Calculated properties

| formula | symmetry | system | method | result | measured |
|---|---|---|---|---|---|
| MgZn2BeO4 | I-42m, tetragonal | - | DFT (r2SCAN) | volume 10.3 Å³ per atom | - |
| Y2PaRu2 | C2/c, monoclinic | - | DFT (r2SCAN) | resistivity at 300 K of a square wire 8 nm wide in r2SCAN 279.2 μΩ cm | - |
| Li2TiS3 | C2/c, monoclinic | - | hybrid DFT (HSE06) | theoretical band gap 1.68 eV | - |
| Ta2Zn3Al14Ge | R-3m, rhombohedral | - | DFT (r2SCAN) | formation energy -0.01 eV per atom | - |
| Bi2GaI4 | P-421m, tetragonal | - | r2SCAN+rVV10 | net magnetic moment 0.00 μB per atom | - |
| Os3IrB4 | P-6m2, hexagonal | - | DFT (r2SCAN) | reflectance at 58.4 nm by TDDFT 39.6 %; reflectance at 30.4 nm by TDDFT 1.91 %; depth of absorption at 58.4 nm by TDDFT 4.4 nm; depth of absorption at 30.4 nm by TDDFT 18.5 nm | - |
| TiSn7O16 | Immm, orthorhombic | - | r2SCAN with the gap of HSE06, with independent particles | highest principal long-wave refractive index 2.06; energy of the single oscillator that stands for its dispersion 8.9 eV | - |
| GaHfN2 | P3m1, trigonal | - | r2SCAN+rVV10 | least plasma energy over polarisations 1.81 eV; ratio of the second-greatest to the greatest of the three principal plasma energies 1; share of sunlight that a flat surface absorbs 52 %; transmittance of daylight through a film 10 nm thick 56 %; plasmonic quality −ε1/ε2 at 633 nm 0.10; reflectance at 633 nm 49 % | - |
| MgRhIn | P-62m, hexagonal | - | DFT (r2SCAN) | resistivity at 300 K of a square wire 8 nm wide in r2SCAN, with any correction for spin-orbit coupling 20.6 μΩ cm; Drude lifetime of the electrons at 300 K 13.4 fs; phonon-limited resistivity at 77 K by Ziman's formula in r2SCAN, with any correction for spin-orbit coupling 2.34 μΩ cm; plasma energy in r2SCAN 5.38 eV; rise of the phonon-limited resistivity with temperature at 300 K in r2SCAN, with any correction for spin-orbit coupling 0.353 % per K; ratio of the highest to the lowest resistivity by direction in r2SCAN, with any correction for spin-orbit coupling 2.73 | - |
| CoIr2Se4 | Fd-3m | - | DFT (r2SCAN) | bulk modulus 95 GPa | - |
| CaPdO3 | Cmcm, orthorhombic | - | DFT (r2SCAN) | shear modulus 83 GPa; Young's modulus 211 GPa | - |
| HgAl2S4 | I-4 | - | hybrid DFT (HSE06) | volume 22.8 Å³ per atom | volume 22.07 Å³/atom (diffraction) |
| YZrPd6 | P63/mmc, hexagonal | - | DFT (r2SCAN) | resistivity at 300 K of a square wire 8 nm wide in r2SCAN, with any correction for spin-orbit coupling 31.2 μΩ cm; Drude lifetime of the electrons at 300 K 53.9 fs; phonon-limited resistivity at 77 K by Ziman's formula in r2SCAN, with any correction for spin-orbit coupling 0.92 μΩ cm; plasma energy in r2SCAN 3.96 eV; rise of the phonon-limited resistivity with temperature at 300 K in r2SCAN, with any correction for spin-orbit coupling 0.359 % per K; ratio of the highest to the lowest resistivity by direction in r2SCAN, with any correction for spin-orbit coupling 1.36 | - |
| double perovskite barium indium niobate | - | - | DFT (r2SCAN) | shear modulus 87 GPa; Young's modulus 221 GPa | - |
| barium magnesium fluoride | Cmc21, orthorhombic | - | DFT (r2SCAN) | bulk modulus 61 GPa | bulk modulus 60.65 GPa (orthorhombic, 293 K, adiabatic, Hill average of single-crystal constants, ultrasonic pulse) |
| Sb2TeS2 | Pnma, orthorhombic | - | r2SCAN+D4 | net magnetic moment 0.00 μB per atom | - |
| (01-12) gallium fluoride surface | R-3c, rhombohedral | - | DFT (r2SCAN) | ionization potential 10.11 eV | - |
| ZrCuSiAs-type LaZnAsO | P4/nmm | - | hybrid DFT (HSE06) | net magnetic moment 0.00 μB per atom | - |
| scandium(III) sulfide | Fddd, orthorhombic | - | DFT (r2SCAN) | lattice thermal conductivity along a at 300 K by the Boltzmann equation in r2SCAN 5.33 W/(m K); lattice thermal conductivity along b at 300 K by the Boltzmann equation in r2SCAN 5.17 W/(m K); lattice thermal conductivity along c at 300 K by the Boltzmann equation in r2SCAN 4.96 W/(m K); free path beyond which half of the heat is carried at 300 K by the Boltzmann equation in r2SCAN 56.8 nm; mean lattice thermal conductivity with one isotope of each element at 300 K by the Boltzmann equation in r2SCAN 5.17 W/(m K); share of the heat-carrying phonons' scattering that is by four-phonon collisions at 300 K by the Boltzmann equation in r2SCAN 3.7 % | - |
| cesium ferrate | Pnma, orthorhombic | - | r2SCANh | volume 20.9 Å³ per atom | - |
| Pb3BiNiNb3O13 | Cc, monoclinic | - | hybrid DFT (HSE06) | theoretical band gap 2.04 eV | - |
| Ti5V2O13 | P-1 | - | r2SCAN+U | theoretical least direct gap 0.96 eV | - |
| (10-14) Pb2SeS surface | R-3m, rhombohedral | - | DFT (r2SCAN) | surface energy 0.24 J/m² | - |
| CuTiO3 | Cc | - | r2SCAN+U | shear modulus 61 GPa; Young's modulus 162 GPa | - |
| half-Heusler ThRhSb | - | temperature: 300 | DFT (r2SCAN) | lattice thermal conductivity in its best direction at 300 K by the Boltzmann equation in r2SCAN 3.80 W/(m K); mean lattice thermal conductivity with one isotope of each element at 300 K by the Boltzmann equation in r2SCAN 3.81 W/(m K); share of the heat-carrying phonons' scattering that is by four-phonon collisions at 300 K by the Boltzmann equation in r2SCAN 13.6 %; free path beyond which half of the heat is carried at 300 K by the Boltzmann equation in r2SCAN 17.7 nm; lattice thermal conductivity along a at 300 K by the Boltzmann equation in r2SCAN 3.80 W/(m K); lattice thermal conductivity along b at 300 K by the Boltzmann equation in r2SCAN 3.80 W/(m K) | - |
| BaN4 | Pnma | - | DFT (r2SCAN) | shear modulus 13 GPa; Young's modulus 34 GPa | - |
| CaLaNd2Te4 | P4/mmm | - | DFT (r2SCAN) | shear modulus 28 GPa; Young's modulus 71 GPa | - |
| CuGaGe2P4 | P-42m, tetragonal | temperature: 300 | Boltzmann equation in PET-MAD, on a structure that the potential relaxed and DFT didn't | share of the lattice thermal conductivity that is tunnelling between modes at 300 K by the Boltzmann equation in a learned potential 0.35 %; share of the heat-carrying phonons' scattering that is by four-phonon collisions at 300 K by the Boltzmann equation in a learned potential 14.3 %; free path beyond which half of the heat is carried at 300 K by the Boltzmann equation in a learned potential 365.0 nm; lattice thermal conductivity along a at 300 K by the Boltzmann equation in a learned potential 40.46 W/(m K); lattice thermal conductivity along b at 300 K by the Boltzmann equation in a learned potential 40.46 W/(m K); lattice thermal conductivity along c at 300 K by the Boltzmann equation in a learned potential 38.56 W/(m K) | - |
| Ag3SiTe3 | R-3, rhombohedral | - | r2SCAN+rVV10 | volume 27.8 Å³ per atom | - |
| Ba2SrOs3Ir3B6 | Cmme, orthorhombic | - | Meep, on r2SCAN | wire-grid extinction ratio at 248 nm 42.6 dB; wire-grid transmittance at 248 nm 43 % | - |
| (11-1) alpha-carbon tetrafluoride surface | C2/c, monoclinic | - | r2SCAN+rVV10 | surface energy 0.09 J/m² | - |
| LiSc2O3 | P-3m1, trigonal | - | DFT (r2SCAN) | formation energy -3.15 eV per atom | - |